{"formula": "Cs4Ta3BiO12", "sg": "Im-3m", "xc": "MACE-MPA-0 (machine-learned potential)", "atomic volume [Å³ per atom]": 15.3}
{"formula": "Bi3Te4", "sg": "Cmmm, no. 65", "xc": "GGA-PBEsol", "atomic volume [Å³ per atom]": 35.3}
{"formula": "NaScGe2O6", "sg": "C2/c", "measured": "volume = 12.38 Å³/atom (293 K, diffraction)", "xc": "MACE-MPA-0 (machine-learned potential)", "atomic volume [Å³ per atom]": 13.0}
{"formula": "InGaSe2", "sg": "P3m1", "xc": "r²SCAN+D3(BJ)", "atomic volume [Å³ per atom]": 26.9}
{"formula": "Al2CoY", "sg": "Cmcm, no. 63", "xc": "r²SCAN", "atomic volume [Å³ per atom]": 17.6}
{"formula": "BaSb2Ga2O7", "sg": "R32", "xc": "SevenNet-0 (machine-learned potential)", "atomic volume [Å³ per atom]": 18.7}
{"formula": "CsBrF", "sg": "I4/mmm", "xc": "GGA-PBEsol", "atomic volume [Å³ per atom]": 29.9}
{"formula": "Te2As2S", "sg": "C2/m, no. 12", "xc": "LDA", "atomic volume [Å³ per atom]": 24.1}